Calculated properties

compound & symmetry & system & expt. & theory & remark & result \\
\hline
ScBi3O6 & P21/c & - & - & PBEsol & - & mean electron effective mass 0.53 m_e \\
CaLa3Pt2 & Pmc21 & (1 1 0) surface plane, 8.6 Å thick film & - & vdW-DF-cx & doubtful: it includes the strain energy of another functional's geometry & surface energy 1.2 J/m2 \\
Zr3TiSb2As2 & P3m1 & neutral Sb-on-Ti antisite, 32-atom cell, from the pure elements & - & r2SCAN & - & formation energy 3.8 eV \\
TaCo2Al & Fm-3m & - & ordered moment = 0.75 μB (for Co) & BEEF-vdW & - & density of states within about 0.4 eV of the Fermi level 0.420 states/eV per atom; spin polarisation near the Fermi level 16.23 %; largest spin moment on one atom 1.026 μB \\